## EuNiZnAl₂ in #107
PBEsol+SOC results
electronic density of states near the Fermi level (within about 0.2 eV): 1.361 states/eV per atom
maximum spin magnetic moment on a single atom: 6.398 μB
largest absolute orbital contribution to an atom's magnetic moment: 0.536 μB

## zinc-blende GaSb in F-43m, +1% biaxial strain in the (001) plane
M06-SX results
cell volume per atom: 28.9 Å3/atom

## aluminium nitride, -1% strain applied along the [0001] axis
PBEsol+D3(BJ) results
cell volume per atom: 10.3 Å3/atom
lab value: unstrained AlN (P63mc): volume 10.43 Å³/atom (diffraction)

## BeHg₃Te₃S in #160
r²SCAN+SOC results
cell volume per atom: 29.2 Å3/atom

## Mg₄CuGa in #97, (100) in-plane biaxial strain of +3%
r2SCAN results
c-axis lattice parameter: 5.329 angstrom
ρ_calc: 3.310 g/cm^3
mean nearest-neighbour (NN) spacing: 2.747 angstrom
minimum distance from Cu to its nearest neighbors: 2.664 angstrom
distance from Cu to its farthest first-shell neighbor: 2.810 angstrom
out-of-plane strain normal to (100): -3.724 %

## IrPdCuGa in #216, (001) in-plane biaxial strain of -2%
r2SCAN results
remark: without LO-TO splitting
highest optical phonon frequency at Γ: 222 cm⁻¹

## ordered Sn₀.₇₅Ge₀.₂₅O₂ in #47
PBEsol results
cell volume per atom: 11.5 Å3/atom

## K3LiO2 in Ibam
revM11 results
calculated band gap: 7.68 eV

## ordered Zr₀.₅Ti₀.₅Se₂ in #10, -3% strain applied along the [010] axis
optB88-vdW results
cell volume per atom: 24.0 Å3/atom
lab value: unstrained Zr0.5Ti0.5Se2 (P2/m): volume 23.13 Å³/atom (diffraction)

## InBr₂I in #194
r2SCAN results
remark: doubtful
unit cell dimension a: 5.088 angstrom
c-axis lattice parameter: 17.06 angstrom

## Li₂InGaSe₂Te₂ in #5
PBEsol results
cell volume per atom: 27.4 Å3/atom

## CaPbHf₂O₆ in #44, (100) in-plane biaxial strain of +1%
r2SCAN results
distance from Pb to its farthest first-shell neighbor: 2.614 angstrom
out-of-plane strain normal to (100): -0.725 %

## GaB₄As₃Sb₂ in #160
PET-OMat-S (machine-learned potential) results
heat of formation: 0.22 eV atom⁻¹

## Mg5ZnO6 in P-3m1
LDA results
calculated minimum vertical band gap: 3.541 eV

## V2Rh2ZnIn in P4mm
optB88-vdW results
cell volume per atom: 15.6 Å3/atom

## Zn₆S₃Se₂Te in #156, (0001) in-plane biaxial strain of +0.75%
HSE06 results
unit cell dimension a: 4.014 angstrom
c-axis lattice parameter: 19.52 angstrom
ρ_calc: 4.718 g/cm^3
mean nearest-neighbour (NN) spacing: 2.409 angstrom
minimum distance from Zn to its nearest neighbors: 2.355 angstrom
distance from Zn to its farthest first-shell neighbor: 2.659 angstrom